Benchmark for Sr2Nb2O7 (Cmc21)

Polarization
- expt.: 9 μC/cm² (spontaneous polarisation, 298 K)
- calculated, LDA, at 0 K, by one route: 21.2 μC/cm²
- calculated, r2SCAN meta-GGA: 28.2 μC/cm²
- calculated, r2SCAN, at 0 K, by one route: 28.2 μC/cm²

Volume
- expt.: 13.58 Å³/atom (diffraction)
- calculated, r2SCAN meta-GGA: 13.88 Å³/atom
- calculated, r2SCAN+D4: 13.77 Å³/atom
- calculated, DFT (PBE): 14.26 Å³/atom
- calculated, DFT (PBEsol): 13.73 Å³/atom
- calculated, DFT-LDA: 13.28 Å³/atom
- calculated, HSEsol: 13.5 Å³/atom
- calculated, SevenNet-0 (machine-learned potential): 14.47 Å³/atom
- calculated, PBE0: 13.86 Å³/atom
- calculated, PET-OMAD-S (machine-learned potential): 13.71 Å³/atom
- calculated, revPBE+D3: 13.87 Å³/atom
- calculated, HSE06+D3: 13.4 Å³/atom
- calculated, revPBE: 14.66 Å³/atom
- calculated, HSE06 hybrid DFT: 13.87 Å³/atom
- calculated, r2SCAN+rVV10: 13.69 Å³/atom

Density
- expt.: 5.206 g/cm³ (from XRD lattice parameters)
- calculated, HSE06 hybrid DFT: 5.15 g/cm³
- calculated, HSEsol: 5.29 g/cm³
- calculated, DFT-LDA: 5.38 g/cm³
- calculated, r2SCANh: 5.18 g/cm³
- calculated, r2SCAN meta-GGA: 5.15 g/cm³
- calculated, DFT (PBEsol): 5.201 g/cm³